Computed values

At the PBEsol level, ordered Sn0.5Si0.5C (space group P-4m2) (+1% biaxial strain in the (100) plane) shows a volume per atom of 13.1 Å3/atom.
At the PBE level, TiO2 (space group C2221) shows a volume per atom of 24.6 Å3/atom. In experiments on TiO2 (P42/mnm), the volume is 10.39 Å³/atom (diffraction).
At the LDA level, 4Hb-TaSe2 (-3.6% biaxial strain in the (0001) plane) shows a volume per atom of 19.2 Å3/atom. As measured, unstrained TaSe2 (P63/mmc) has a volume of 21.75 Å³/atom (diffraction).
At the r2SCAN level, SrZn2Sb2 (space group P-3m1) (-1.5% uniaxial strain along [11-20]) shows a volume per atom of 27.0 Å3/atom. In the lab, unstrained SrZn2Sb2 (P-3m1) shows a volume of 27.06 Å³/atom (diffraction).